cubic Pt3Au (space group Pm-3m)
functional: GGA-PBEsol
volume: 15.5 Å³/atom

Hf2ZrSnTe6S2 (space group P2/m)
functional: rev-vdW-DF2
volume: 29.5 Å³/atom

hexagonal Pt3C (space group P6_322)
functional: GGA-PBEsol
volume: 13.2 Å³/atom

monoclinic Ag3Al5 (space group Cm), -2% biaxial strain in the (001) plane
functional: HSE
volume: 16.4 Å³/atom

chalcopyrite AgInS2, -1.5% uniaxial strain along [110]
functional: HSE
volume: 24.7 Å³/atom
experimental value: unstrained AgInS2 (I-42d): volume 24.16 Å³/atom (diffraction)

orthorhombic TaSi (space group Cmmm)
functional: optB88-vdW
volume: 16.0 Å³/atom

monoclinic ZnPb2S2Se (space group C2)
functional: r²SCAN
volume: 25.4 Å³/atom

trigonal ordered Hf0.8Zr0.2SeTe (space group P3m1)
functional: rev-vdW-DF2
volume: 27.4 Å³/atom

CsCl-type TiPd
functional: HSE
volume: 15.7 Å³/atom
experimental value: volume 16.08 Å³/atom (diffraction)

tetragonal LaCuNb2O7Br (space group P4/mmm)
functional: r²SCAN
volume: 14.8 Å³/atom

monoclinic ordered Cu2ZnSi0.5Ge0.5S4 (space group C2)
functional: HSE
volume: 18.6 Å³/atom

trigonal ZrMo2S8 (space group P-3m1)
functional: HSE06+D3(BJ)
volume: 23.7 Å³/atom

cubic NaBaP (space group F-43m)
functional: BLYP
volume: 34.7 Å³/atom
experimental value: NaBaP (P-62m): volume 28.37 Å³/atom (diffraction)

rhombohedral InGa2BN4 (space group R3m)
functional: GFN1-xTB (tight binding)
volume: 11.9 Å³/atom

Ti2Cd (space group P63/mmc)
functional: r²SCAN
volume: 18.5 Å³/atom
experimental value: Ti2Cd (I4/mmm): volume 18.36 Å³/atom (diffraction)

Al3B3N4As2 (space group P3m1)
functional: GGA-PBEsol
volume: 10.8 Å³/atom

rhombohedral Ba2NiAl (space group R3m)
functional: GGA-PBEsol
volume: 34.7 Å³/atom

tetragonal LiAg2TaSe4 (space group P-42m)
functional: SevenNet-0 (machine-learned potential)
volume: 30.9 Å³/atom

4H-SiC (space group P63mc)
functional: GGA-PBEsol
volume: 10.4 Å³/atom
experimental value: SiC (51-layer polytype, R3m): volume 10.34 Å³/atom (diffraction)

rhombohedral GaS (space group R-3m), +2.4% uniaxial strain along [11-20]
functional: HSE06+D3
volume: 22.1 Å³/atom
experimental value: unstrained GaS (P63/mmc): volume 21.57 Å³/atom (diffraction)

monoclinic NiSe2 (space group C2/m), +2.4% biaxial strain in the (001) plane
functional: r²SCAN
volume: 18.3 Å³/atom
experimental value: unstrained NiSe2 (Pa-3): volume 17.67 Å³/atom (diffraction)

Cr4Al11 (space group P-1), at 8 GPa
functional: MACE-MPA-0 (machine-learned potential)
volume: 13.8 Å³/atom

tetragonal Ti4Mo3 (space group I4/mmm)
functional: r²SCAN
volume: 16.3 Å³/atom

orthorhombic MnFe2B4 (space group Immm)
functional: MACE-MPA-0 (machine-learned potential)
volume: 7.3 Å³/atom